Calculated properties

* cubic VYBa2O6 (#225): DFT-r2SCAN crystallographic density D_x 6.03 g/cm3, formation energy with respect to competing phases 99 meV per atom, cohesive energy of the solid 6.19 eV/atom
* orthorhombic Zn2P2O7 (#31): DFT-r2SCAN crystallographic density D_x 2.93 g/cm3, formation energy with respect to competing phases 35 meV per atom, cohesive energy of the solid 4.84 eV/atom [expt.: Zn2P2O7 (α, C2/c): density = 4.13 g/cm³ (single crystal, X-ray density, X-ray diffraction)]
* cubic Ni4ZrCa (#216): DFT-r2SCAN crystallographic density D_x 7.14 g/cm3, formation energy with respect to competing phases 103 meV per atom, cohesive energy of the solid 4.62 eV/atom, N(E_F) 0.39 per eV per atom
* WSe2 grown in a hydrogen ambient (10^−0.5 bar, 675 °C, anion share 0.6) with Nb at a doping level of 10^20 cm⁻³ and given a post-growth anneal at 650 °C: VASP (PBEsol with hybrid band edges) (remark: an upper limit) log₁₀ of the concentration of compensating charges in cm⁻³ 12
* trigonal Al2BeO4 (#164): DFT-r2SCAN crystallographic density D_x 3.68 g/cm3, formation energy with respect to competing phases 60 meV per atom, cohesive energy of the solid 6.36 eV/atom [expt.: Al2BeO4 (chrysoberyl, Pnma): density = 3.73 g/cm³ (from specific gravity)]
* monoclinic Mg2LiF5 (#11): DFT-r2SCAN E_form -3.63 eV/atom
* monoclinic Mn2KO4 (#12): r²SCAN+U crystallographic density D_x 3.71 g/cm3, formation energy with respect to competing phases 14 meV per atom
* lithium niobite (NbLiO2), (0001) surface: DFT-r2SCAN specific surface energy 1.14 J/m2
* TiC electrode on a HfO2/SiO2 bilayer (1.2 nm/0.4 nm) with an oxygen plane containing 3 carbon and a contact plane containing 2 hafnium and 2 tantalum: our DFT code (LDA) gate threshold voltage 0.428 V, Q_ch/q 6.27 10¹²/cm², Φ_m,eff 4.61 eV, work of separation (WoS) 9.40 J/m2
* rhombohedral Ca4SrO5 (#166), permittivity: HSE06: an optimally tuned hybrid with spin-orbit coupling and HSE06's permittivity calculated energy gap 6.12 eV
* 2H-PbI2: DD-RSH-CAM with spin-orbit coupling calculated energy gap 2.53 eV [expt.: band gap = 2.3 eV]
* orthorhombic TaCeC2 (#62), point defect He_i: DFT-r2SCAN binding energy of an extra helium atom to the host lattice -2.26 eV, volume change on inserting one He atom 5.7 Å^3, Δμ_tot of the cell upon incorporation of a single He atom 0.00 μB
* CaZr(BO3)2 (R-3): DFT-r2SCAN volume 11.3 Å^3/atom
* WS2, doped with 10^20.7 cm⁻³ Ta, grown at 1100 °C with anion share 0.6: our DFT code (r²SCAN) log10 of the p-type carrier density in 1/cm³ 20.70, solute supersaturation Δμ -0.0937 eV
* TiAl3-type Pd3Ta: r²SCAN+rVV10 E_form -0.49 eV/atom [expt.: formation enthalpy = -144.4 kJ/mol (direct synthesis calorimetry at 1473 K)]
* tetragonal Ir2OsNi (#119): DFT-r2SCAN total magnetic moment per atom 0.18 μ_B/atom
* GaP containing 10^16.8 Zn atoms/cm³, grown at 1000 °C and anion richness 0.8 (0 = anion-poor, 1 = anion-rich): VASP (PBEsol) log10 of the p-type carrier density in 1/cm³ 16.77, log₁₀ of the solubility C_sol in cm⁻³ 20.21, solute supersaturation Δμ -1.30 eV
* monoclinic Al2Mg2BaN4 (#8): DFT-r2SCAN total magnetic moment per atom 0.00 μ_B/atom
* orthorhombic Si2CN4 (#41): DFT-r2SCAN crystallographic density D_x 2.23 g/cm3, formation energy with respect to competing phases 85 meV per atom, cohesive energy of the solid 5.93 eV/atom
* orthorhombic AlErB4 (#65): DFT-r2SCAN crystallographic density D_x 6.59 g/cm3, formation energy with respect to competing phases -8 meV per atom, N(E_F) 0.11 per eV per atom
* Al22Ga26N48 doped with tin and strained to −2%: HSE (32% exact exchange) with Kumagai-Oba charge correction ε(+/−) depth 0.358 eV, defect correlation energy U -0.119 eV, optical ionization energy E_opt 1.95 eV
* GaInPSb on −1%-strained InAs (cation first, with P–Ga pairs): DFT-PBEsol absolute barrier strain 0.658 %
* 10 nm of TiN with Σ5(210) boundaries lined with Mg: VASP (PBEsol), unrelaxed interfacial energy of the grain boundary 2.06 J/m2
* tetragonal GaAl3As4O16 (#82): DFT-r2SCAN crystallographic density D_x 3.01 g/cm3, formation energy with respect to competing phases 14 meV per atom, cohesive energy of the solid 4.97 eV/atom
* orthorhombic NaMoO6P (#70): DFT-r2SCAN electron self-trapping energy 0.97 eV, self-trapped electron level depth 2.06 eV, Mo-centered electron polaron level depth 2.06 eV
* wurtsalt ZrZnN2 (11-20), atoms: as cut: r²SCAN+rVV10 depth of the valence band maximum below the vacuum level in semilocal DFT 4.69 eV, electron affinity (semilocal DFT) 2.17 eV
* orthorhombic CuAc (101) (#62): DFT-r2SCAN specific surface energy 0.82 J/m2
* C15 NaPt2 (Fd-3m), (111) surface: r²SCAN+rVV10 work function φ 3.44 eV
* monoclinic AlSr2H4I3 (#7): r²SCAN+rVV10 total magnetic moment per atom 0.00 μ_B/atom
* InSe: monolayer InSe with 2 O added and 1 Se removed, structure 8017f7: DFT-r2SCAN energy change from the start -1.62 eV
* trigonal Ni7Y2Ca3 (#164): DFT-r2SCAN E_form -0.09 eV/atom
* Si: the Si(001) surface with 3 N and 2 O added, structure 9e199f: our DFT code (PBEsol) energy change from the start -4.77 eV